According to LDA, a 2D slab of Cl1 O1 V1 (under an in-plane biaxial strain of +4.8%) has a magnetic moment per atom of 0.67 μ_B/atom. Experiment gives La2MnNiO6 (P21/c) a saturation moment per atom of 0.439 μB (polycrystal, 5 K, magnetization up to 5 T). According to r2SCAN, rhombohedral double perovskite La2MnNiO6 has a magnetic moment per atom of 0.50 μ_B/atom. According to HSE06, Fe1 Rh2 S4 in No. 2 has a magnetic moment per atom of 0.00 μ_B/atom. According to PBEsol, Ca1 Fe1 Sb2 in No. 129 (under 2 GPa pressure) has a magnetic moment per atom of 0.00 μ_B/atom. According to rev-vdW-DF2, HfZrTiVS8 in P2/m has a magnetic moment per atom of 0.08 μ_B/atom. According to PBEsol, Fe3 Pd5 in No. 123 (uniaxial [100] strain of -0.8%) has a magnetic moment per atom of 1.32 μ_B/atom. According to HSE06, Sr2CrTaO6 in I4/m (remark: not the ground state) has a magnetic moment per atom of 0.30 μ_B/atom. At the r2SCAN-L level, As1 Co1 Fe1 in No. 129 shows a magnetic moment per atom of 0.73 μ_B/atom. At the r2SCAN+SOC level, Co1 Hf1 Ir1 Sc1 in No. 216 shows a magnetic moment per atom of 0.26 μ_B/atom. According to PBEsol, Au1 Ni9 Sn2 in No. 123 has a magnetic moment per atom of 0.16 μ_B/atom. At the MS-PBEl level, CrPt5 in Cmmm shows a magnetic moment per atom of 0.46 μ_B/atom. According to TPSS, Co1 Ir1 Sc4 in No. 123 has a magnetic moment per atom of 0.13 μ_B/atom.